Calculated properties

Sc₂PBi (P6₃/mmc), +1.5% equibiaxial strain in (112̄0) / GGA-PBEsol / average volume per atom: 21.8 A^3/atom
Cs₅Rb₃Te₄ (Pm) / r²SCAN / formation energy: -1.23 eV atom⁻¹
beta-aluminum titanate, (100)-plane biaxial strain: +1.5%, cell clamped out of plane / r²SCAN / average nearest-neighbor distance: 1.863 Å / shortest O–X distance (X in the first shell): 1.845 Å / maximum first-shell bond length around oxygen: 2.177 Å
BaMoF₆ (R3̄) / TASK / magnetic moment: 0.25 μB/atom
CsRbLa₂O₄ (P6̄m2) / GGA-PBEsol / average volume per atom: 19.9 A^3/atom
PdAlTe₄ (C2/m), -1.6% equibiaxial strain in (001) / r2SCAN+SOC / near-Fermi-level density of states (DOS, window half-width ≈ 0.2 eV): 0.403 states/eV per atom
CaPbN₂ (I4̄2d) / r²SCAN / electron effective mass: 0.26 m_e
Ba₂Zn₂SiPb (P6̄m2) / HSE (remark: without LO-TO splitting) / highest Γ-point phonon frequency: 213 cm⁻¹
WTiS₂Se₂ (P6̄m2), lattice fixed to that of WNbS₂Se₂ / rVV10 / lowest zone-centre optic mode frequency (negative when imaginary): 19.75 cm⁻¹
Sc₅Co₄Pt (P4/mmm) / PBEsol+SOC / near-Fermi-level density of states (DOS, window half-width ≈ 0.2 eV): 0.487 states/eV per atom / largest local spin magnetic moment μ_spin: 0.675 Bohr magnetons / maximum magnitude of the site-projected orbital moment: 0.035 Bohr magnetons
ZnGa₂GeN₄ (Pmm2), lattice fixed to that of ZnGa₂SnN₄ / r²SCAN / average nearest-neighbor distance: 1.924 Å / mean Ge-site bond distance (CN = 4): 1.935 Å
CuAg3 (Pm-3m) / rMS-RPBEl / near-Fermi-level density of states (DOS, window half-width ≈ 0.2 eV): 0.267 states/eV per atom
CIN (R3m), at 1 GPa / vdW-DF2 (remark: without LO-TO splitting) / highest Γ-point phonon frequency: 2171 cm⁻¹; vs measured: CIN (R3m) at ambient pressure: highest zone-centre phonon = 2172 cm⁻¹ (78 K, Raman)
Y₂Pt₂Zn (Immm) / TPSS (remark: doubtful: it includes the strain energy of another functional's geometry) / formation energy: -1.00 eV atom⁻¹
Mg₄Rh₃Ni (R3̄m) / optB88-vdW / average volume per atom: 14.7 A^3/atom
CrIrTe (Cmcm), strained +3.6% in shear between [010] and [001] / rVV10 / near-Fermi-level density of states (DOS, window half-width ≈ 0.2 eV): 0.433 states/eV per atom / ΔE vs. the undeformed cell: 2.396 meV per atom / shearing stress (τ): 1.016 GPa